Within DFT-r2SCAN, the indium gallium aluminum phosphide In<sub>3</sub>GaAlP<sub>5</sub> (No. 8) is found to have a static dielectric constant of 11.8. Sr<sub>2</sub>AlSbO<sub>6</sub> (No. 87) was studied in DFT-PBEsol, where its density equals 5.957 g/cm³, its mean distance to the nearest neighbour equals 2.061 Å, its lattice constant a equals 5.473 Å, its lattice constant c equals 7.817 Å and its mean distance from the Sb site to its 6 nearest neighbours equals 1.981 Å. Within DFT-PBEsol, the cesium potassium zinc antimonide Cs<sub>2</sub>K<sub>2</sub>ZnSb<sub>2</sub> (No. 166) is found to have a hole mass (harmonic mean over directions) of 1.365 m_e, a shear modulus (Hill average) of 6.15 GPa, a Young's modulus (Hill average) of 15.70 GPa, an elastic constant C11 of 20.99 GPa and an elastic constant C12 of 7.93 GPa. Within PET-MAD-S 1.6 (machine-learned potential), Ca2AgAuP2 (C2/m) is found to have a formation energy of -0.93 eV/atom. Within DFT-HSE06, Ti2NbCu6 (P6/mmm) is found to have a density of states within about 0.2 eV of the Fermi level of 0.432 states/eV per atom. Zr<sub>2</sub>Rh<sub>2</sub>AsP (No. 115) was studied in SevenNet-0 (machine-learned potential), where its lowest optical phonon at the zone centre (negative if imaginary) equals 43.24 cm⁻¹. ZrTiCSe (P-6m2) was studied in LDA (VWN), where its density of states within about 0.2 eV of the Fermi level equals 0.258 states/eV per atom. the Ce-Pd-Bi compound CePdBi (No. 194) was studied in DFT-r2SCAN, where its magnetic moment equals 0.34 μB/atom. chalcopyrite CuAlTe<sub>2</sub> (-2.4% isotropic strain within the (001) plane) was studied in DFT-PBEsol, where its lowest optical phonon at the zone centre (negative if imaginary) equals 55.66 cm⁻¹. B2 PdAl (Pm-3m) was studied in DFT-HSE06, where its density of states within about 0.2 eV of the Fermi level equals 0.258 states/eV per atom and its mean Fermi velocity equals 12.74 10⁵ m/s. cubic antiperovskite Sr<sub>3</sub>PbO (+2% isotropic strain within the (110) plane) was studied in HISS+SOC (remark: doubtful: the gap is so narrow that the bands may be crossed or inverted), where its calculated smallest direct gap equals 0.032 eV. Within SevenNet-l3i5+D3(BJ) (machine-learned potential), LiTeO3F (C2/m) (remark: doubtful: it relaxed to a cell whose proportions differ from the given one's by over 8%) is found to have a shear modulus (Hill average) of 14.27 GPa, a Young's modulus (Hill average) of 37.40 GPa and a Poisson's ratio (Hill average) of 0.311. Within PET-OMat-S+D3(BJ) (machine-learned potential), CdHg5S4Se2 (P1) is found to have a transverse speed of sound in a polycrystal of 1.380 km/s and an elastic Debye temperature of 158.0 K. Y<sub>2</sub>S<sub>2</sub>BrI (No. 25) was studied in r2SCAN+D3(BJ), where its calculated smallest direct gap equals 3.078 eV. As measured, LaOBr (P4/nmm) has a volume of 21.07 Å³/atom (diffraction). Within DFT-r2SCAN, LaOBr (No. 129) is found to have a volume of 21.9 Å³/atom. Within DFT-r2SCAN, the Fe-Co-Ga compound FeCo<sub>4</sub>Ga<sub>3</sub> (No. 123) is found to have a formation energy of -0.21 eV/atom. Within DFT-HSE06, the Fe-Pd-Cu compound FePd<sub>2</sub>Cu (No. 123) (+0.75% strain applied along the [001] axis) (remark: doubtful: the cells may be in different spin or electronic states, so their differences needn't come from the stated change) is found to have a magnetic moment of 0.96 μB/atom. Within GFN1-xTB (tight binding), Ga<sub>3</sub>Al<sub>2</sub>P<sub>4</sub>As (No. 160) (remark: without LO-TO splitting) is found to have a highest zone-center phonon of 419 cm-1. As measured, unstrained SiC (cubic, F-43m) has a smallest direct gap of 6.0 eV (300 K). Within GW (G0W0 from r2SCAN), SiC (Imm2) (-1.6% biaxial strain in the (100) plane) is found to have a calculated smallest direct gap of 2.477 eV. ZnAlPS (No. 160) (-1% isotropic strain within the (10-10) plane) was studied in TASK, where its calculated smallest direct gap equals 3.520 eV. When P (yellow (white) phosphorus, I-43m) at ambient pressure is measured, the density is 1.82 g/cm³ (293 K). Within HSE06+D3, P (No. 166) (under 2 GPa pressure) is found to have a lattice constant a of 7.738 Å, a lattice constant c of 10.39 Å, a density of 2.291 g/cm³, a mean distance to the nearest neighbour of 2.175 Å, a shortest distance from P to its first shell of neighbours of 2.175 Å and a longest distance from P to its first shell of neighbours of 2.176 Å. Within DFT-r2SCAN, the yttrium nickel antimonide YNiSb (No. 194) (same cell size and shape as YNiAs) (remark: without LO-TO splitting) is found to have a highest zone-center phonon of 348 cm-1. Within HISS+SOC, the Ta-Pd compound TaPd<sub>2</sub> (No. 63) (+1.6% isotropic strain within the (001) plane) (remark: doubtful) is found to have a density of states within about 0.2 eV of the Fermi level of 0.299 states/eV per atom, an energy relative to the unstrained cell of 11.47 meV/atom and a mean in-plane stress, positive in tension of 7.040 GPa. the zirconium sulfide ZrS<sub>3</sub> (No. 11) (-1.2% isotropic strain within the (001) plane) was studied in r2SCAN+D3(BJ), where its volume equals 20.4 Å³/atom. Within optB88-vdW, SrMgZnGa2 (I-4m2) (at 2 GPa) is found to have a density of states within about 0.2 eV of the Fermi level of 0.416 states/eV per atom. Within TM, the rubidium yttrium sulfide RbYS<sub>2</sub> (No. 160) is found to have a calculated smallest direct gap of 3.039 eV. the W-Nb compound WNb (No. 146) was studied in LAK, where its density of states within about 0.2 eV of the Fermi level equals 0.787 states/eV per atom. BaPdInGa (R3m) was studied in DFT-PBEsol, where its lowest optical phonon at the zone centre (negative if imaginary) equals 73.33 cm⁻¹, its resistivity from phonons at 300 K (in the basal plane) equals 46.19 μΩ cm, its resistivity from phonons at 300 K (along c) equals 124.7 μΩ cm, its electron-phonon coupling constant λ equals 1.099 and its electrons' mean free path at 300 K equals 3.496 nm. Within DFT-r2SCAN, the indium gallium aluminum phosphide InGa<sub>2</sub>AlP<sub>4</sub> (No. 115) (+0.5% isotropic strain within the (001) plane) is found to have a lattice constant a of 3.951 Å, a lattice constant c of 11.12 Å, a density of 3.875 g/cm³, a mean distance to the nearest neighbour of 2.397 Å, a shortest distance from P to its first shell of neighbours of 2.377 Å and a longest distance from P to its first shell of neighbours of 2.522 Å. Within DFT-PBEsol, NaLuS2 (R-3m) (-3% biaxial strain in the (0001) plane) is found to have a static dielectric constant of 12.8. Sn<sub>3</sub>GeO<sub>8</sub> (No. 47) was studied in DFT-r2SCAN, where its lattice constant a equals 3.126 Å, its lattice constant b equals 6.587 Å, its lattice constant c equals 6.654 Å, its density equals 6.747 g/cm³ and its mean distance to the nearest neighbour equals 1.989 Å. the Nb-Ni compound NbNi (No. 51) was studied in DFT-PBEsol, where its lowest optical phonon at the zone centre (negative if imaginary) equals 36.12 cm⁻¹.